Calculated properties

compound	symmetry	system	method	remark	formation energy from the elements [eV atom⁻¹]	lab value
Ni7Pd	P-6m2	-	GGA-PBEsol	-	0.06	-
Co2FeSi	Fm-3m	-	PET-OMat-S (machine-learned potential)	-	-0.37	formation enthalpy = -154 kJ/mol, or -0.398 eV/atom (powder, 298 K, high-temperature direct synthesis calorimetry)
MnV	Imma	-	GGA-PBEsol	-	-0.24	-
Hf3NbC2Si2	P-3m1	P-3m1 order with 0% unlike pairs	r²SCAN	-	-0.83	-
CoGe2IrSi2	R-3m	-	optB88-vdW	doubtful: it includes the strain energy of another functional's geometry	-0.14	-
OScSi	R-3m	-	MACE-MPA-0 (machine-learned potential)	-	-2.15	-
Pb4CdS4Te	I4/m	-	MACE-MPA-0 (machine-learned potential)	-	-0.47	-
C10H8Br2Cl2As2Pt	P-1	-	r2SCAN+D3(BJ)	-	-0.05	-
CH3BrClF	Pnma	-	PET-MAD-S 1.6+D3(BJ) (machine-learned potential)	-	-0.42	-
GaMgNiO4	Imma	-	BEEF-vdW	doubtful: it includes the strain energy of another functional's geometry	-1.77	-
BaInAlO4	I4mm	-	SevenNet-l3i5 (machine-learned potential)	-	-2.20	-
Ag3Au4	Immm	-	vdW-DF3-opt1	doubtful: it includes the strain energy of another functional's geometry	-0.06	-
SSc2	P6_3mc	-	MS-B86bl	-	-1.21	-
Cr2MoWZr2	C2/m	-	RPA@r2SCAN	-	-0.09	-
LaMn2Sn2	I4/mmm	-	LDA	not the ground state; doubtful: it includes the strain energy of another functional's geometry	-0.05	-
AlPd2Si	P2_1/c	-	r2SCAN+SOC	doubtful: it includes the strain energy of another functional's geometry	-0.68	-